Computed values

| Crystal | Symmetry | Case | experiment | Method | Remark | Result |
|---|---|---|---|---|---|---|
| L12 TiPd₃ | Pm3̄m, No. 221 | - | - | r²SCAN | - | mean Fermi velocity 2.264 10⁵ m/s |
| ZrGa2Si | P4/mmm | on the lattice of ZrGa2Al | - | HSE06 | doubtful | mean Fermi velocity 6.631 10⁵ m/s |
| AuSnBi | F4̄3m, No. 216 | - | - | PBEsol+SOC | - | mean Fermi velocity 6.534 10⁵ m/s |
| MgLaAuGa | F4̄3m, No. 216 | - | - | r²SCAN | - | mean Fermi velocity 7.061 10⁵ m/s |
| ZrZnAl2 | P4/mmm | on the lattice of ZrAuAl2 | - | HSE06 | doubtful | mean Fermi velocity 10.11 10⁵ m/s |
| MgScZr | P3m1, No. 156 | - | - | HSE12 | doubtful | mean Fermi velocity 2.526 10⁵ m/s |
| Ni2AuIn | P4/mmm | - | - | HSE12s | doubtful | mean Fermi velocity 5.598 10⁵ m/s |
| ordered Al₀.₅Ga₀.₅ | P6̄m2, No. 187 | - | - | PBEsol | doubtful | mean Fermi velocity 14.69 10⁵ m/s |
| VWNbRu | F4̄3m, No. 216 | keeping the VWMoRu lattice | - | HSE06 | doubtful | mean Fermi velocity 3.377 10⁵ m/s |
| Ta₂NbIn | P4/mmm, No. 123 | - | - | HSE06 | doubtful | mean Fermi velocity 4.195 10⁵ m/s |
| ordered W₀.₅Mo₀.₅Rh | Cmmm, No. 65 | - | - | LDA | doubtful | mean Fermi velocity 6.347 10⁵ m/s |
| YAg | P6₃/mmc, No. 194 | - | - | LDA | doubtful | mean Fermi velocity 3.805 10⁵ m/s |
| ZrIr2Ga | P4/mmm | - | - | r²SCAN | doubtful | mean Fermi velocity 6.174 10⁵ m/s |
| B19 TiAu martensite | - | (001)-plane biaxial strain: +0.5% | TiAu (Pmma): ordered moment = 0.15 μB (for Ti, at 2 K, by neutron diffraction, on a polycrystal) | PBEsol | - | mean Fermi velocity 3.162 10⁵ m/s; spin polarisation near the Fermi level 9.44 %; largest spin moment on one atom 0.446 μB; energy relative to the unstrained cell 0.685 meV/atom; mean in-plane stress, positive in tension 1.183 GPa |
| Sr₂IrGa | R3m, No. 160 | - | - | r2SCAN+SOC | doubtful | mean Fermi velocity 3.681 10⁵ m/s |
| CaSn2Bi | P4/mmm | - | - | PBEsol+D3(BJ) | doubtful | mean Fermi velocity 6.892 10⁵ m/s |
| PtAu₃ | C2/m, No. 12 | (001)-plane biaxial strain: +2.4% | - | r2SCAN+SOC | - | mean Fermi velocity 7.450 10⁵ m/s |
| hcp Rh | P63/mmc | - | - | MN15-L | doubtful | mean Fermi velocity 3.889 10⁵ m/s |
| Au₃Cu | Pm3̄m, No. 221 | - | - | HSE06 | - | mean Fermi velocity 9.668 10⁵ m/s |
| orthorhombic VIr | - | under uniaxial strain of -1.5% in the [100] direction | - | SG4 | - | mean Fermi velocity 2.631 10⁵ m/s; energy relative to the unstrained cell 2.725 meV/atom; uniaxial stress, positive in tension -4.559 GPa |
| La₂CoSn | R3m, No. 160 | - | - | HSE06 | - | mean Fermi velocity 2.343 10⁵ m/s |
| Ti₃In | Pm3̄m, No. 221 | - | - | r2SCAN+rVV10 | doubtful | mean Fermi velocity 2.041 10⁵ m/s |
| Ti | P6/mmm | +2.4% uniaxial strain along [1-100] | - | PBEsol | - | mean Fermi velocity 2.127 10⁵ m/s; energy relative to the unstrained cell 4.609 meV/atom; uniaxial stress, positive in tension 3.755 GPa |
| BaRhZn₂ | R3̄m, No. 166 | - | - | BEEF-vdW | doubtful | mean Fermi velocity 3.995 10⁵ m/s |
| Sc₂AuIn | P4/mmm, No. 123 | at a pressure of 2 GPa | - | BLYP | doubtful | mean Fermi velocity 3.161 10⁵ m/s |
| YPd | Cmcm, No. 63 | - | - | r2SCAN+rVV10 | doubtful | mean Fermi velocity 4.808 10⁵ m/s |
| Y₂IrIn | P4/mmm, No. 123 | - | - | r²SCAN | doubtful | mean Fermi velocity 3.825 10⁵ m/s |
| ordered TaSi₀.₅Ge₀.₅ | Amm2, No. 38 | - | - | PBEsol+SOC | doubtful | mean Fermi velocity 4.429 10⁵ m/s |
| Zn₂PtAg | P4/mmm, No. 123 | - | - | HSE06 | doubtful | mean Fermi velocity 12.98 10⁵ m/s |
| IrPt | Pmma, No. 51 | keeping the CoPt lattice | - | r2SCAN-L | doubtful | mean Fermi velocity 3.234 10⁵ m/s |
| PdCd | Pm3̄m, No. 221 | keeping the PdIn lattice | - | HSE06 | doubtful | mean Fermi velocity 8.738 10⁵ m/s |
| AgAl | I41/amd | - | - | r²SCAN | doubtful | mean Fermi velocity 9.306 10⁵ m/s |